First-principles data

PBE+D3 predicts that CsKH2F4 in I422 has an average volume per atom of 16.6 Å3/atom. SevenNet-l3i5 (machine-learned potential) predicts that ordered CdS0.6Se0.4 in R3m has an average volume per atom of 27.7 Å3/atom. PBE predicts that B33 HfNi in Cmcm has an average volume per atom of 16.3 Å3/atom. SevenNet-0 (machine-learned potential) predicts that Cu3Zr2Zn in P-3m1 has an average volume per atom of 16.0 Å3/atom. SevenNet-0+D3(BJ) (machine-learned potential) gives barium yttrium niobate in Fm-3m an average volume per atom of 15.4 Å3/atom. In experiments on it, the volume is 14.99 Å³/atom (diffraction). LDA gives orthorhombic tridymite (silicon dioxide) in C222_1 an average volume per atom of 12.9 Å3/atom. In the lab, it shows a volume of 15.08 Å³/atom (diffraction). CHGNet 0.3.0 (machine-learned potential) gives Zn3NiTiSiO8 in R3m an average volume per atom of 10.5 Å3/atom. r²SCAN+rVV10 predicts that CsAgO in I4/mmm has an average volume per atom of 26.2 Å3/atom. Measurements on it find a volume of 26.96 Å³/atom (diffraction). r2SCAN gives cubic cesium lead trichloride an average volume per atom of 36.5 Å3/atom. In experiments on it, the volume is 35.22 Å³/atom (diffraction). PBEsol predicts that tantalum monocarbide in Immm has an average volume per atom of 11.0 Å3/atom. When TaC (Fm-3m) is measured, the volume is 11.04 Å³/atom (diffraction). rigid-ion Morse (force field) gives ZrTiSi2O8 in P-4m2 an average volume per atom of 22.1 Å3/atom. PET-OMat-S (machine-learned potential) predicts that Pd3Pt5 in I4/mmm has an average volume per atom of 15.4 Å3/atom. r2SCAN gives rock-salt LiBr in Fm-3m an average volume per atom of 20.7 Å3/atom. In the lab, it shows a volume of 20.81 Å³/atom (diffraction). PET-OMat-S+D3(BJ) (machine-learned potential) predicts that Cd3HgSTe2Se in Cm has an average volume per atom of 30.7 Å3/atom. MACE-MPA-0 (machine-learned potential) gives wolframite-type scandium orthotantalate in P2/c an average volume per atom of 12.0 Å3/atom. r2SCAN gives beta-aluminium hydride an average volume per atom of 11.4 Å3/atom. In the lab, AlH3 (Pnnm) shows a volume of 9.52 Å³/atom (293 K, diffraction). PBE gives Ni2Pt4GeSi5 in Pm an average volume per atom of 14.2 Å3/atom. PET-OMAD-S (machine-learned potential) predicts that ScAlGa in Imma has an average volume per atom of 17.2 Å3/atom. MACE-MPA-0+D3(BJ) (machine-learned potential) predicts that CdZnTeSe in R3m has an average volume per atom of 28.7 Å3/atom. PBE+D3 gives zinc(II) selenide an average volume per atom of 23.4 Å3/atom. When it is measured, the volume is 22.55 Å³/atom (diffraction). r2SCAN predicts that In2Ga4P2SbAs3 in P1 has an average volume per atom of 24.6 Å3/atom. PBE+D3 gives ordered MgS0.75Te0.25 in Pm an average volume per atom of 25.2 Å3/atom. PBE predicts that wurtzite cuprous chloride has an average volume per atom of 20.0 Å3/atom. Experiment gives it a volume of 21.25 Å³/atom (diffraction). PET-MAD-S 1.6 (machine-learned potential) gives ThAg2 in P6/mmm an average volume per atom of 23.1 Å3/atom. Measurements on it find a volume of 22.65 Å³/atom (diffraction). PBEsol predicts that MgCd2ZnTe2S2 in P1 has an average volume per atom of 27.1 Å3/atom. PBE gives baddeleyite-type titania in P2_1/c an average volume per atom of 10.0 Å3/atom. In experiments on it, the volume is 8.68 Å³/atom (diffraction). PBE predicts that YScIn2N4 in Pmm2 has an average volume per atom of 13.1 Å3/atom. LDA gives Ag8S3O in F-43m an average volume per atom of 22.6 Å3/atom. PBE gives TaNbW2S2O6 in Cm an average volume per atom of 13.3 Å3/atom. r²SCAN+D3(BJ) gives Sb3GaSe4Te2 in Cm an average volume per atom of 28.0 Å3/atom. PET-OMat-S+D3(BJ) (machine-learned potential) predicts that BiSbTe3 in P2/m has an average volume per atom of 33.0 Å3/atom. EAM (force field) predicts that Fe3Ni2 in C2/m has an average volume per atom of 11.4 Å3/atom.